Simulation summary

- TaFe3 (Fm-3m): DFT (PBE) Drude ħω_p (rms average over x, y and z) 3.794 eV, (ρλ)_avg over directions 15.84 10⁻¹⁶ Ω m², ΔH_mix from the Im-3m end members Ta and Fe -115.5 meV atom⁻¹, VRH Poisson's ratio 0.326, longitudinal sound velocity vl (polycrystalline) 5.360 km/s, polycrystalline shear wave velocity 2.721 km/s
- AgCrSe2 (R3m), (11-20) surface, 3.8 Å film: DFT (PBE) electron work function 4.8 eV
- α-SnO (P4/nmm), neutral H interstitial, under -0.75% of biaxial strain in the (001) plane, 32-atom cell, O-rich: r2SCAN meta-GGA (remark: doubtful: it includes the strain energy of another functional's geometry) E_form 1.7 eV
- (001)-oriented ordered Sc0.5Al0.5N surface (I41/amd), d_slab = 8.4 Å: DFT (PBEsol) CBM depth below vacuum 2.6 eV
- ScTaB4 (Pmmm), point defect Zr_Sc, 1 of 4 replaced: DFT (PBE) energy of substitution 0.1 eV
- (010)-oriented Ga2Al3P3As2 surface (Cm), d_slab = 7.8 Å: DFT (PBEsol) surface formation energy 0.8 J/m2
- MoVS2Se2 (P-6m2), neutral Mo-on-V antisite, 24-atom cell: PBE+D3(BJ) (remark: doubtful) D(E) averaged from about 0.4 eV below to about 0.4 eV above EF 0.377 states/eV per atom
- tiemannite (mercury selenide), (110) facet, d_slab = 17.4 Å: HSE06 hybrid DFT theoretical Eg 0.7 eV [expt.: bulk HgSe (F-43m): band gap 0.0 eV (zero-gap material)]
- Ge2SiC3 (Cm): RPBE (remark: doubtful: the gap is so narrow that the bands may be crossed or inverted) theoretical Eg 0.1 eV
- IrPtSi2 (P21/m), neutral Si-on-Ir antisite, 32-atom cell, from the pure elements: PW91 (remark: doubtful: it includes the strain energy of another functional's geometry) E_form 3.0 eV
- InGaAlAs3 (P3m1): DFT (PBE) (remark: without LO-TO splitting) ω_max(Γ) 344 cm-1
- Th2SbN2 (I4/mmm), point defect Sn_Sb, biaxial ε∥ = -2% on (001), doping level 1/5: DFT (PBEsol) D(E) averaged from about 0.4 eV below to about 0.4 eV above EF 0.296 states/eV per atom
- rutile GeO2 (P42/mnm): PBEsol0 theoretical largest energy gap near the Fermi level 4.403 eV, theoretical electronic gap between occupied and empty levels 4.403 eV [expt.: band gap 4.68 eV (rutile)]
- (100)-oriented Al3NAs2 surface (I-4m2), d_slab = 9.4 Å: DFT (PBE) CBM depth below vacuum 4.2 eV
- germanium nitride (P31c), point defect Li_i (q = 0), 28-atom supercell, Ge-rich conditions: AM05 E_form -0.1 eV
- InAlN2 (Pmc21): DFT-LDA volume per atom 12 Å³/atom
- cubic SrF2 (Fm-3m), (311) surface, 10.4 Å film: DFT (PBEsol) ionization potential (IP) 6.9 eV [expt.: SrF2 (Fm-3m): ionisation energy 10.96 eV (printed as work function, Fermi energy plus half the gap)]
- GaBPAs (R3m), point defect B_P (q = 0), 28-atom supercell, referenced to the pure elements: PET-OMat-S (machine-learned potential) E_form 1.9 eV
- (100)-oriented matlockite-type barium hydride chloride surface, d_slab = 11.1 Å: rSCAN ionization potential (IP) 5.0 eV
- (11-20)-oriented Cd2ZnS2Se surface (P3m1), d_slab = 8.3 Å: AM05 ionization potential (IP) 5.8 eV
- MgLa2TiO6 (P21/c), (010) surface, 11.1 Å film: DFT (PBEsol) surface formation energy 1.2 J/m2
- Bi3Sb3Se4Te5, sheet: vdW-DF-C09 (remark: doubtful) CBM depth below vacuum 4.4 eV
- (110)-oriented zinc-blende Si0.5Ge0.5 surface (F-43m), H-passivated thin film, t = 6.0 Å: RPBE theoretical Eg 1.6 eV [expt.: Si0.5Ge0.5 (alloy, amorphous): optical gap 1.43 eV (film, hydrogenated a-Si,Ge:H, about 50 at.% Ge, magnetron sputtered, Tauc plot)]
- (110)-oriented zinc-blende cadmium sulphide surface (F-43m), d_slab = 10.3 Å: WC CBM depth below vacuum 4.4 eV [expt.: CdS (P63mc): electron affinity 4.8 eV (single crystal, photoemission)]
- SbNbSe4 (P2/m), two-dimensional crystal, 2-layer slab: optB88-vdW D(E) averaged from about 0.2 eV below to about 0.2 eV above EF 0.187 states/eV per atom
- (11-20)-oriented ordered In0.5Al0.5Sb surface (R3m), d_slab = 11.4 Å: DFT (PBE) theoretical direct band gap 0.708 eV
- Zn4SeS3 (P-43m): DFT (PBEsol) crystal density 4.545 g/cm^3, average nearest-neighbor distance 2.339 Å, a 5.424 Å, mean interatomic distance between sulfur and its 4 nearest neighbouring atoms 2.329 Å, mean interatomic distance between selenium and its 4 nearest neighbouring atoms 2.410 Å
- AgGaO2 (I-42d), (110) surface, 7.2 Å film: DFT (PBEsol) ionization potential (IP) 6.1 eV
- ordered PbS0.5Se0.5 (R-3m), point defect Cl_S, 1 of 7 replaced: DFT (PBE) a 4.334 Å, cell length c 21.31 Å, ⟨dNN⟩ (dopant site, 6-fold coordination) 3.189 Å, ΔV/V (per-atom volumes) 1.248 %
- Sc6AlInN8 (P2/m), point defect V_Sc (q = 0) (site 1 of 4), 32-atom supercell, referenced to the pure elements: PET-OMat-S (machine-learned potential) E_form 9.1 eV
- (10-10)-oriented Cd3MgZn2O6 surface (P31m), d_slab = 5.1 Å: DFT-LDA CBM depth below vacuum 4.6 eV
- dhcp Pd (P63/mmc), (10-10) surface, 9.5 Å film: r²SCAN+rVV10 electron work function 5.2 eV [expt.: Pd (Fm-3m): work function 4.98 eV (average value)]